Calculated properties

At the RPA@PBEsol level, Fe3 Pd5 [Cmmm, #65] (remark: doubtful: it includes the strain energy of another functional's geometry) shows a heat of formation of -0.19 eV/atom.

At the r2SCAN meta-GGA level, Ba1 Ca3 O12 Ru4 [Pm, #6] (remark: doubtful: it includes the strain energy of another functional's geometry) shows a heat of formation of -2.06 eV/atom.

When SrSO4 (Pnma) is measured, the formation enthalpy is -1452 kJ/mol (high-temperature oxide melt solution calorimetry). According to r2SCAN meta-GGA, celestine (SrSO4) [Pnma, #62] has a heat of formation of -2.43 eV/atom.

According to DFT (PBEsol), La5NiTe2 [Pbam] has a heat of formation of -0.87 eV/atom.

According to DFT (PBEsol), S3 Zr2 [C2/m, #12] has a heat of formation of -1.75 eV/atom.

At the r2SCAN meta-GGA level, Ca1 Cl3 Rb1 [P4/mbm, #127] shows a heat of formation of -2.56 eV/atom.

According to r2SCAN+rVV10, TaNb2W8 [C2/m] (remark: doubtful: it includes the strain energy of another functional's geometry) has a heat of formation of -0.07 eV/atom.

According to DFT (PBEsol), CaRuNiGa2 [I-4m2] has a heat of formation of -0.37 eV/atom.